At the EAM (force field) level, Fe2Co2PdNi [P4/mmm] shows a G$_{H}$ of 50.53 GPa, an E$_{Hill}$ of 137.7 GPa, an elastic tensor component C$_{11}$ of 190.4 GPa, an elastic tensor component C$_{12}$ of 156.7 GPa, an elastic tensor component C$_{13}$ of 158.5 GPa and an elastic tensor component C$_{33}$ of 180.2 GPa.
At the PET-OMat-S (machine-learned potential) level, InBAsP [Pmm2] shows a G$_{H}$ of 25.27 GPa and an E$_{Hill}$ of 68.67 GPa.
At the PET-OMAD-S (machine-learned potential) level, Hf$_{2}$TaC$_{3}$ [Immm] shows a G$_{H}$ of 172.5 GPa, an E$_{Hill}$ of 422.9 GPa, a VRH Poisson's ratio of 0.226, a longitudinal wave velocity of the polycrystalline aggregate of 5.997 km/s, a v$_{t}$ (polycrystal) of 3.568 km/s and an elastic Debye temperature θ$_{D}$ of 517.7 K.
At the SevenNet-0 (machine-learned potential) level, Ca6TiO8 [Fm-3m] shows a G$_{H}$ of 61.57 GPa, an E$_{Hill}$ of 153.7 GPa, an elastic tensor component C$_{11}$ of 180.1 GPa, an elastic tensor component C$_{12}$ of 62.75 GPa, an elastic tensor component C$_{44}$ of 63.58 GPa and a VRH Poisson's ratio of 0.248.
According to SevenNet-0 (machine-learned potential), Ge$_{3}$Hf$_{3}$N$_{8}$ [P$\bar{6}$] has a G$_{H}$ of 34.45 GPa, an E$_{Hill}$ of 95.59 GPa, an elastic tensor component C$_{11}$ of 181.7 GPa, an elastic tensor component C$_{12}$ of 136.4 GPa, an elastic tensor component C$_{13}$ of 95.67 GPa and an elastic tensor component C$_{33}$ of 254.6 GPa.
According to Stillinger-Weber (force field), CdZn$_{2}$Te$_{3}$ [P3m1] has a G$_{H}$ of 20.58 GPa, an E$_{Hill}$ of 54.26 GPa, an elastic tensor component C$_{11}$ of 84.86 GPa, an elastic tensor component C$_{12}$ of 37.83 GPa, an elastic tensor component C$_{13}$ of 32.15 GPa and an elastic tensor component C$_{33}$ of 75.57 GPa.
According to EAM (force field), Al [Fm$\bar{3}$m] has a G$_{H}$ of 29.43 GPa, an E$_{Hill}$ of 78.43 GPa, an elastic tensor component C$_{11}$ of 112.7 GPa, an elastic tensor component C$_{12}$ of 60.75 GPa and an elastic tensor component C$_{44}$ of 32.00 GPa. Experimentally, Al (Fm-3m) has a shear modulus of 29.61 GPa (single crystal, 0 K, Hill average of ultrasonic pulse-echo single-crystal constants), a Young's modulus of 68.9 GPa (fcc), a C11 of 112 GPa (single crystal, 293 K), a C12 of 61 GPa (fcc, single crystal) and a C44 of 28.5 GPa (fcc).
At the MACE-MPA-0 (machine-learned potential) level, rock-salt MgS shows a G$_{H}$ of 49.29 GPa, an E$_{Hill}$ of 121.2 GPa, an elastic tensor component C$_{11}$ of 131.4 GPa, an elastic tensor component C$_{12}$ of 46.27 GPa and an elastic tensor component C$_{44}$ of 54.34 GPa.
At the r2SCAN level, CdHgTe$_{2}$ [Cm] shows a G$_{H}$ of 13.79 GPa, an E$_{Hill}$ of 37.11 GPa, a VRH Poisson's ratio of 0.346, a longitudinal wave velocity of the polycrystalline aggregate of 2.963 km/s and a v$_{t}$ (polycrystal) of 1.438 km/s.
According to PET-OMat-S+D3(BJ) (machine-learned potential), wurtzite AlN [P6$_{3}$mc] has a G$_{H}$ of 123.6 GPa, an E$_{Hill}$ of 306.3 GPa, a total energy with respect to the NaCl-type structure of -106.1 meV per atom, a VRH Poisson's ratio of 0.239, an empirical Vickers hardness estimate of 18.66 GPa and a longitudinal wave velocity of the polycrystalline aggregate of 10.50 km/s. As measured, AlN (P63mc) has a shear modulus of 127 GPa (ceramic, hot pressed, 1% porosity), a Young's modulus of 345 GPa (hexagonal), a Poisson's ratio of 0.25 (ceramic, hot-pressed), a Knoop hardness of 1230 kgf/mm², or 12.06 GPa (100 g load) and a longitudinal speed of sound of 10127 m/s, or 10.127 km/s (wurtzite).
According to PBEsol, YSc$_{2}$N$_{3}$ [P4/mmm] (remark: doubtful) has a G$_{H}$ of 145.7 GPa, an E$_{Hill}$ of 349.4 GPa, an elastic tensor component C$_{11}$ of 386.7 GPa, an elastic tensor component C$_{12}$ of 96.28 GPa, an elastic tensor component C$_{13}$ of 94.52 GPa and an elastic tensor component C$_{33}$ of 396.1 GPa.
According to PET-MAD-S 1.6 (machine-learned potential), AgAlTe2O8 [P2/c] has a G$_{H}$ of 47.42 GPa, an E$_{Hill}$ of 125.9 GPa, a VRH Poisson's ratio of 0.327, a longitudinal wave velocity of the polycrystalline aggregate of 5.478 km/s, a v$_{t}$ (polycrystal) of 2.777 km/s and an elastic Debye temperature θ$_{D}$ of 408.7 K.
At the MACE-MPA-0 (machine-learned potential) level, Ti$_{8}$Si$_{5}$Ge$_{3}$ [C2/m] (remark: doubtful) shows a G$_{H}$ of 37.92 GPa, an E$_{Hill}$ of 102.4 GPa, a VRH Poisson's ratio of 0.351, a longitudinal wave velocity of the polycrystalline aggregate of 5.705 km/s, a v$_{t}$ (polycrystal) of 2.736 km/s and an elastic Debye temperature θ$_{D}$ of 369.9 K.
At the SevenNet-0+D3(BJ) (machine-learned potential) level, MoSeTe [P$\bar{6}$m2] shows a G$_{H}$ of 17.97 GPa, an E$_{Hill}$ of 49.21 GPa, an elastic tensor component C$_{11}$ of 129.5 GPa, an elastic tensor component C$_{12}$ of 77.85 GPa, an elastic tensor component C$_{13}$ of 28.69 GPa and an elastic tensor component C$_{33}$ of 76.29 GPa.
At the PET-OMAD-S (machine-learned potential) level, MoP [P-6m2] shows a G$_{H}$ of 111.8 GPa, an E$_{Hill}$ of 286.5 GPa, an elastic tensor component C$_{11}$ of 301.5 GPa, an elastic tensor component C$_{12}$ of 126.3 GPa, an elastic tensor component C$_{13}$ of 185.7 GPa and an elastic tensor component C$_{33}$ of 427.4 GPa.
At the vdW-DF-cx level, Be5Zr [P6/mmm] (remark: doubtful: the result may have an error that comes from the set-up or the analysis) shows a G$_{H}$ of 121.3 GPa, an E$_{Hill}$ of 270.6 GPa, an elastic tensor component C$_{11}$ of 245.1 GPa, an elastic tensor component C$_{12}$ of 49.14 GPa, an elastic tensor component C$_{13}$ of 49.52 GPa and an elastic tensor component C$_{33}$ of 270.2 GPa.
At the MACE-MPA-0 (machine-learned potential) level, LiCrTiO$_{4}$ [Imma] shows a G$_{H}$ of 48.49 GPa, an E$_{Hill}$ of 126.7 GPa, a VRH Poisson's ratio of 0.306, a longitudinal wave velocity of the polycrystalline aggregate of 6.774 km/s, a v$_{t}$ (polycrystal) of 3.581 km/s and an elastic Debye temperature θ$_{D}$ of 540.6 K.
According to PBEsol+D3(BJ), SC16 GaAs has a G$_{H}$ of 45.26 GPa, an E$_{Hill}$ of 112.8 GPa, an elastic tensor component C$_{11}$ of 131.8 GPa, an elastic tensor component C$_{12}$ of 45.31 GPa, an elastic tensor component C$_{44}$ of 46.66 GPa and a VRH Poisson's ratio of 0.246. Measurements on GaAs (F-43m) find a shear modulus of 46.6 GPa, a Young's modulus of 117 GPa and a Poisson's ratio of 0.24.
At the PBE+U level, cubic PbTiO$_{3}$ shows a G$_{H}$ of 91.16 GPa, an E$_{Hill}$ of 232.4 GPa, an elastic tensor component C$_{11}$ of 280.3 GPa, an elastic tensor component C$_{12}$ of 117.9 GPa and an elastic tensor component C$_{44}$ of 98.45 GPa. Experiment gives it a C11 of 234 GPa (cubic paraelectric, 783 K) and a C44 of 62 GPa (cubic paraelectric, 783 K). Experiment gives PbTiO3 (P4mm) a Young's modulus of 81 GPa (298 K).
At the SevenNet-0 (machine-learned potential) level, HfZrVO$_{6}$ [P3m1] shows a G$_{H}$ of 80.88 GPa, an E$_{Hill}$ of 215.9 GPa, an elastic tensor component C$_{11}$ of 333.6 GPa, an elastic tensor component C$_{12}$ of 165.4 GPa, an elastic tensor component C$_{13}$ of 172.7 GPa and an elastic tensor component C$_{33}$ of 277.8 GPa.
At the PET-MAD-S 1.6 (machine-learned potential) level, CaZnPI [R3m] shows a G$_{H}$ of 12.01 GPa, an E$_{Hill}$ of 31.44 GPa, an elastic tensor component C$_{11}$ of 100.7 GPa, an elastic tensor component C$_{12}$ of 22.07 GPa, an elastic tensor component C$_{13}$ of 5.18 GPa and an elastic tensor component C$_{33}$ of 29.41 GPa.
According to SevenNet-0 (machine-learned potential), alpha-quartz SiO$_{2}$ [P3$_{2}$21] has a G$_{H}$ of 43.27 GPa, an E$_{Hill}$ of 91.54 GPa, an elastic tensor component C$_{11}$ of 82.43 GPa, an elastic tensor component C$_{12}$ of -0.80 GPa, an elastic tensor component C$_{13}$ of 13.55 GPa and an elastic tensor component C$_{33}$ of 96.77 GPa. When it is measured, the shear modulus is 45 GPa (quartz, isotropic polycrystalline average), the Young's modulus is 76 GPa (quartz, single crystal, whisker, tensile along whisker axis), the C11 is 85.1 GPa (α-quartz, single crystal), the C12 is 6.7 GPa (α (trigonal), single crystal, 298 K), the C13 is 12 GPa (α quartz, single crystal) and the C33 is 107.2 GPa (quartz, single crystal, 293 K).
At the SevenNet-0 (machine-learned potential) level, Li$_{3}$P [Fm$\bar{3}$m] shows a G$_{H}$ of 22.13 GPa, an E$_{Hill}$ of 55.05 GPa, an elastic tensor component C$_{11}$ of 40.44 GPa, an elastic tensor component C$_{12}$ of 33.53 GPa, an elastic tensor component C$_{44}$ of 58.25 GPa and a VRH Poisson's ratio of 0.244.
At the PBE level, SnGe [P63mc] shows a G$_{H}$ of 29.10 GPa, an E$_{Hill}$ of 71.83 GPa, an elastic tensor component C$_{11}$ of 87.71 GPa, an elastic tensor component C$_{12}$ of 27.86 GPa, an elastic tensor component C$_{13}$ of 18.06 GPa and an elastic tensor component C$_{33}$ of 101.7 GPa.
According to PBE, GaAlBi$_{2}$ [R3m] has a G$_{H}$ of 21.03 GPa, an E$_{Hill}$ of 53.10 GPa, an elastic tensor component C$_{11}$ of 68.75 GPa, an elastic tensor component C$_{12}$ of 22.82 GPa, an elastic tensor component C$_{13}$ of 20.42 GPa and an elastic tensor component C$_{33}$ of 70.91 GPa.
At the SevenNet-0 (machine-learned potential) level, RbAgF$_{3}$ [Pm$\bar{3}$m] (started as Cmmm) shows a G$_{H}$ of 12.65 GPa, an E$_{Hill}$ of 34.48 GPa, an elastic tensor component C$_{11}$ of 69.11 GPa, an elastic tensor component C$_{12}$ of 28.13 GPa, an elastic tensor component C$_{44}$ of 9.07 GPa and a ΔE relative to Pm$\bar{3}$m of 0.00 meV per atom.
According to MACE-MPA-0 (machine-learned potential), RuNiAl2 [P4/mmm] has a G$_{H}$ of 109.0 GPa, an E$_{Hill}$ of 274.8 GPa, an elastic tensor component C$_{11}$ of 328.4 GPa, an elastic tensor component C$_{12}$ of 88.47 GPa, an elastic tensor component C$_{13}$ of 143.2 GPa and an elastic tensor component C$_{33}$ of 319.1 GPa.
According to PET-MAD-S 1.6 (machine-learned potential), In$_{4}$GaP$_{3}$Sb$_{2}$ [R3m] has a G$_{H}$ of 25.45 GPa, an E$_{Hill}$ of 65.94 GPa, an elastic tensor component C$_{11}$ of 86.53 GPa, an elastic tensor component C$_{12}$ of 35.34 GPa, an elastic tensor component C$_{13}$ of 32.88 GPa and an elastic tensor component C$_{33}$ of 110.7 GPa.
At the CHGNet 0.3.0 (machine-learned potential) level, CaHf4O8 [R-3m] (remark: doubtful: it relaxed to a cell whose proportions differ from the given one's by over 8%) shows a G$_{H}$ of 21.25 GPa, an E$_{Hill}$ of 56.04 GPa, an elastic tensor component C$_{11}$ of 112.2 GPa, an elastic tensor component C$_{12}$ of 53.34 GPa, an elastic tensor component C$_{13}$ of 29.49 GPa and an elastic tensor component C$_{33}$ of 55.30 GPa.
At the Stillinger-Weber (force field) level, Hg$_{3}$S$_{2}$Se [P3m1] shows a G$_{H}$ of 22.18 GPa, an E$_{Hill}$ of 59.50 GPa, an elastic tensor component C$_{11}$ of 93.91 GPa, an elastic tensor component C$_{12}$ of 49.19 GPa, an elastic tensor component C$_{13}$ of 44.29 GPa and an elastic tensor component C$_{33}$ of 97.89 GPa.
At the SevenNet-l3i5 (machine-learned potential) level, TiMoN [I4$_{1}$md] shows a G$_{H}$ of 89.38 GPa, an E$_{Hill}$ of 236.7 GPa, an elastic tensor component C$_{11}$ of 437.7 GPa, an elastic tensor component C$_{12}$ of 152.1 GPa, an elastic tensor component C$_{13}$ of 143.1 GPa and an elastic tensor component C$_{33}$ of 301.6 GPa.
At the PET-OMat-S (machine-learned potential) level, InAl6Sb7 [R3m] shows a G$_{H}$ of 25.60 GPa, an E$_{Hill}$ of 64.87 GPa, an elastic tensor component C$_{11}$ of 84.79 GPa, an elastic tensor component C$_{12}$ of 29.56 GPa, an elastic tensor component C$_{13}$ of 24.09 GPa and an elastic tensor component C$_{33}$ of 92.54 GPa.